First-principles data

Ag4 Sc1 Ti3 (I4mm) by MACE-MPA-0 (machine-learned potential) -> elastic constant C44 73.47 GPa, Poisson's ratio (Hill average) 0.328, longitudinal speed of sound in a polycrystal 4.766 km/s, transverse speed of sound in a polycrystal 2.409 km/s, elastic Debye temperature 307.4 K
Cl1 H2 Lu1 Se2 (P2₁/m) by MGGAC -> calculated smallest direct gap 2.628 eV
LiO (P-6m2), at 8 GPa by r²SCAN -> lattice thermal conductivity across the c axis at 300 K 13.31 W/(m K)
monoclinic NO2 (P21/c), at 6 GPa by r2SCAN+D3(BJ) (remark: without LO-TO splitting) -> highest zone-center phonon frequency 1822 cm⁻¹ [experiment: NO2 (Im-3) at ambient pressure: highest zone-centre phonon 1724 cm⁻¹ (Raman)]
Ge1 Rb2 S4 Zn1 (I4̄2m) by LDA (remark: without LO-TO splitting) -> highest zone-center phonon frequency 388 cm⁻¹
Au2 P1 Rb1 Se4 (I222), at a pressure of 1.5 GPa by r²SCAN -> lowest optical phonon at the zone centre (negative if imaginary) 12.83 cm⁻¹
Al1 Cu1 Zn2 (Pmm2) by optB88-vdW -> volume 14.2 Å³ per atom
MgZnHg4S5Se (Cm) by PET-OMAD-S (machine-learned potential) -> volume 24.2 Å³ per atom
Ga1 K1 S4 Sn1 (I4̄), biaxial ε_∥ = -0.75%, (001) plane by r²SCAN -> energy relative to the unstrained cell 0.437 meV/atom, mean in-plane stress, positive in tension -0.327 GPa
SnHg2ZnTe4 (P-4m2) by PBEsol -> formation energy -0.12 eV per atom
O2 Rb1 Sc1 (I4̄2d) by PBEsol -> static dielectric constant 9.3
Ga1 In3 N5 Y1 (R3m) by PBEsol -> formation energy -0.34 eV per atom